Within r2SCAN+rVV10, Cs2AgSbI6 (Fm-3m) is found to have a formation enthalpy of -0.95 eV per atom. Sr2GeSe4 (Ama2) was studied in r2SCAN+rVV10, where its average electron effective mass equals 0.48 mₑ. Within r2SCAN+rVV10, CsLi2BrCl2 (Immm, #71) is found to have a volumetric mass density of 3.24 g/cm3, a formation energy ΔE_cp relative to the most competing phases of 36 meV per atom and a cohesive energy per atom of 3.42 eV per atom. Within optB86b-vdW, CsNa2Ag3P2 (R-3m, #166) is found to have a net magnetic moment μ of 0.00 Bohr magnetons per atom. SrAs2 (P2_1/m, #11) was studied in r2SCAN+rVV10, where its −ε′/ε″ (633 nm) equals 0.00, its reflectance R at λ = 633 nm equals 38 %, its daylight transmittance at a film thickness of 10 nm equals 39 % and its difference in reflectivity between polarization directions at a wavelength of 633 nm equals 14 points. Rb3KPd2O4 (Pmm2, #25) was studied in DFT-r2SCAN, where its average volume per atom equals 17.5 Å^3/atom. Within DFT-HSE06, Ac2GaRhO6 (R-3, #148) is found to have a theoretical band gap of 2.76 eV. La4Sb3 (I4/mmm) was studied in DFT-PBEsol, where its average volume per atom equals 32.9 Å^3/atom. When La4Sb3 (I-43d) is measured, the volume is 32.08 Å³/atom (diffraction). Ba2CdWO6 (I4/m, #87) was studied in a calculation of effective masses (r2SCAN on HSE06's structure, without spin-orbit coupling), where its hole effective mass in the lightest direction equals 0.99 mₑ, its largest principal effective mass of holes equals 1.03 mₑ, its separation ΔE between the top valence band and the next lower band at the hole band edge equals 0.34 eV, its closest approach in energy of the next band to the lowest conduction band in the vicinity of the CBM equals 0.42 eV and its smallest separation ΔE_min to the next band for near-edge hole states equals 0.00 eV. SrPbSnI6 (R3m, #160) was studied in DFT-HSE06, where its theoretical direct band gap equals 3.14 eV. Within DFT-PBEsol, NaMg2RhPd2 (P4/mmm, #123) is found to have a volumetric mass density of 6.68 g/cm3 and an electronic density of states at the Fermi level N(E_F) of 0.26 per eV per atom. BaMn2Bi2 (P-3m1, #164) was studied in DFT-r2SCAN, where its net magnetic moment μ equals 0.00 Bohr magnetons per atom. Within DFT-HSE06, CuNbS2 (Pnma, #62) is found to have a theoretical band gap of 0.26 eV. Within DFT-r2SCAN, Li3Pt (P6_3/mmc, #194) is found to have an average volume per atom of 14.0 Å^3/atom. Within PBEsol, Reuss's bound at 300 K, Pr2MgAu4Hg2 (R-3m) is found to have a Reuss lower bound on the bulk modulus at T = 300 K from GGA-PBEsol of 84.7 GPa. Within DFT-PBE, HfVAl5Si (Pmm2, #25) is found to have a formation enthalpy of -0.31 eV per atom. Within DFT-r2SCAN, WZn7 (Fm-3m) is found to have a net magnetic moment μ of 0.00 Bohr magnetons per atom. Ac4Sn3 (I-43d, #220) was studied in r2SCAN+rVV10, where its net magnetic moment μ equals 0.00 Bohr magnetons per atom. Within DFT-r2SCAN, BiGeAsO6 (P312, #149) is found to have a volumetric mass density of 7.06 g/cm3, a formation energy ΔE_cp relative to the most competing phases of 14 meV per atom and a cohesive energy per atom of 4.44 eV per atom. LiLu3SiS7 (P6_3, #173) was studied in r2SCAN+rVV10, where its volumetric mass density equals 5.73 g/cm3 and its cohesive energy per atom equals 5.33 eV per atom. Within DFT-PBEsol, NaLiMg2H6 (R3) is found to have a formation enthalpy of -0.25 eV per atom. SbI3 (Pnma) was studied in r2SCAN+D4, where its net magnetic moment μ equals 0.00 Bohr magnetons per atom. LaCuSb2 (P4/nmm, #129) was studied in r2SCAN+rVV10, where its lowest plasma frequency ω_p along any direction equals 1.57 eV, its largest principal value of the plasma frequency tensor equals 5.82 eV, its square root of the Fermi-surface average of v_F² equals 7.86 10⁵ m/s, its bulk resistivity times mean free path, ρ_0λ equals 20.7 10⁻¹⁶ Ω m², its ρ × λ (best axis) equals 15.0 10⁻¹⁶ Ω m² and its resistivity scaling figure of merit ρ_0 × λ (worst axis) equals 84.4 10⁻¹⁶ Ω m². Within r2SCAN+rVV10, HgAs2O6 (P6_3/mcm, #193) is found to have a volumetric mass density of 7.24 g/cm3 and a cohesive energy per atom of 3.86 eV per atom. Within DFT-HSE06, Be4AlAsSe4 (I-4, #82) is found to have a theoretical direct band gap of 3.04 eV. KNaGa2Se4 (I422) was studied in r2SCAN+rVV10, where its static dielectric constant equals 13.8. LiPH2S2 (C2/m, #12) was studied in r2SCAN+D4 (remark: without LO-TO splitting), where its highest Γ-point phonon frequency equals 2404 1/cm. Within DFT-HSE06, SrLaInTe3 (Imm2, #44) is found to have a formation enthalpy of -1.45 eV per atom. Within an independent-particle absorption spectrum (r2SCAN+rVV10, shifted to HSE06's gap), LuNbN2 (P63/mmc) is found to have a birefringence at 589 nm of 0.702, a n(589 nm) of 5.07 and a theoretical energy of the absorption threshold above the fundamental gap of 0.08 eV. Within DFT-r2SCAN, Na2MgTiS4 (I-4, #82) is found to have an ε_∞ (r2SCAN) of 4.01. rhombohedral Ni3Se2 was studied in phonons alone in r2SCAN, at 300 K, where its electron λ_mfp (300 K, r2SCAN) equals 11.8 nm. LiBeVO4 (Cmcm, #63) was studied in DFT-r2SCAN, where its formation enthalpy equals -2.56 eV per atom.